DFT results

When Al₅NAs₂P₂ [R3m] is calculated with PBEsol, the E_form is -0.47 eV atom⁻¹.

We ran SCAN+rVV10 on MoPtGe [Pnma] and found that its near-Fermi-level density of states (DOS, window half-width ≈ 0.4 eV) is 0.658 states/eV per atom.

When AuIn [Pnma] (+3.6% uniaxial strain parallel to [100]) is calculated with rev-vdW-DF2, the near-Fermi-level density of states (DOS, window half-width ≈ 0.2 eV) is 0.317 states/eV per atom.

We ran r2SCAN on SbNiH6 [R-3] (at 3 GPa) and found that its lattice parameter along the a axis is 4.518 Å, its c lattice constant is 12.01 Å, its density is 4.377 g cm⁻³, its ⟨d_NN⟩ is 1.606 Å and its average distance from the H site to its 2 nearest neighbors is 1.743 Å.

When CaCuF₆ [R3̄] is calculated with GAM (remark: doubtful: the average over energy may be far from the value at the Fermi level itself, and can even change the other way), the near-Fermi-level density of states (DOS, window half-width ≈ 0.2 eV) is 0.655 states/eV per atom.

We ran evGW0@r²SCAN on K2MnGeF6 [R-3] (+2% biaxial strain in the (0001) plane, other dimensions held) and found that its calculated band gap E_g is 5.64 eV.

We ran r²SCAN+D3(BJ) on Bi₃Se₄ [R3̄m] ((0001) in-plane biaxial strain of -1%) and found that its strain component in the direction normal to (0001) is 1.555 %.

When In₄Ga₂Te₃Se₃ [P3m1] ((0001) in-plane biaxial strain of +1.2%) is calculated with HSE06+D3, the strain component in the direction normal to (0001) is -0.906 %.

We ran PBEsol on MnCo₂Al [Fm3̄m] ((110) in-plane biaxial strain of +0.8%) and found that its net magnetization is 1.00 μ_B/atom. As measured, unstrained MnCo2Al (Fm-3m) has a saturation moment per atom of 0.99 μB (polycrystal, 5 K, SQUID magnetometry).

When AuHg₅ [P2₁/m] is calculated with r2SCAN, the average distance from the Hg site to its 12 nearest neighbors is 3.349 Å.

We ran HSE06 on beta-zirconium monosilicide [Cmcm] (-3% strain along [001], no Poisson relaxation) and found that its calculated band gap E_g is 0.00 eV. Experiment gives unstrained ZrSi (B27, Pnma) a band gap of 0 eV (metallic, no gap).

We ran MACE-MPA-0 (machine-learned potential) on AgKIn2O2 [Cm] and found that its E_form is -0.97 eV atom⁻¹.

We ran r²SCAN50 on In₃VO₇ [R3m] and found that its calculated band gap E_g is 7.63 eV.

When C₁₀H₁₂N₂ [Cc] (at 1.5 GPa) is calculated with rVV10, the lowest Γ-point phonon frequency excluding acoustic modes (imaginary reported as negative) is 29.48 cm⁻¹.

When CBr3F3Ge [C2/m] (on the lattice of CCl3F3Ge) is calculated with rVV10, the calculated band gap E_g is 2.67 eV.

We ran HSE06 on ZnTi4In5 [P4/mmm] and found that its calculated band gap E_g is 0.00 eV.

When Y6WS12 [R-3] (-2.4% biaxial strain in the (0001) plane) is calculated with HSE06, the mean atomic volume is 22.6 Å3/atom.

We ran r2SCAN on MnFe₅Pt₆ [Cmmm] (in the MnFe₅Ni₆ lattice) and found that its net magnetization is 1.63 μ_B/atom.

We ran PET-OMat-S (machine-learned potential) on Cd₂Zn₅S₅Se₂ [R3m] and found that its isotropic shear modulus μ (Hill approximation) is 25.97 GPa, its E_VRH is 67.97 GPa, its single-crystal elastic constant C11 is 98.27 GPa, its single-crystal elastic constant C12 is 39.83 GPa, its single-crystal elastic constant C13 is 35.84 GPa and its single-crystal elastic constant C33 is 113.4 GPa.

When CrRuBr6 [C2/m] is calculated with LDA, the net magnetization is 0.55 μ_B/atom.

When CdSnBr₆ [R3̄] is calculated with r2SCAN, the calculated minimum direct band gap is 1.384 eV.

We ran SevenNet-0 (machine-learned potential) on sodium zinc arsenate [I4̄] and found that its incompressibility is 37 GPa.

When YSc₂GaN₄ [Pmmm] is calculated with PBEsol, the mean atomic volume is 11.6 Å3/atom.

We ran PET-OMat-S (machine-learned potential) on Co₃NiAl₂ [Cm] and found that its E_form is -0.24 eV atom⁻¹.

We ran r2SCAN on NiAu₈ [I4/mmm] (+1% uniaxial strain parallel to [100]) and found that its calculated band gap E_g is 0.00 eV.

When GaB5P6 [P3m1] (+3% biaxial strain in the (10-10) plane) is calculated with HSEsol, the calculated band gap E_g is 0.00 eV.

We ran r²SCAN+D3(BJ) on LiBiO₂ [P4/nmm] and found that its mean atomic volume is 13.7 Å3/atom. Experimentally, LiBiO2 (Ibam) has a volume of 14.51 Å³/atom (diffraction).

When SrMg₂Hg₆ [Immm] ((001) in-plane biaxial strain of +2.4%) is calculated with PBEsol, the near-Fermi-level density of states (DOS, window half-width ≈ 0.2 eV) is 0.366 states/eV per atom and the mean in-plane stress (negative in compression) is 1.057 GPa.

We ran r²SCAN+rVV10 on AuCoO₂ [P6₃/mmc] (-2.25% strain along [0001], no Poisson relaxation) and found that its calculated band gap E_g is 0.53 eV.

When Ge6TeSe3S2 [P1] (-3% biaxial strain in the (001) plane) is calculated with PBEsol, the strain energy is 16.67 meV per atom and the mean in-plane stress (negative in compression) is -4.160 GPa.

When LiNO3 [R-3c] (+0.5% uniaxial strain along [1-100]) is calculated with HSE06@PBE, the calculated minimum direct band gap is 5.582 eV.

We ran PBEsol on FeAg₉Zn₂ [P4/mmm] and found that its E_form is 0.09 eV atom⁻¹.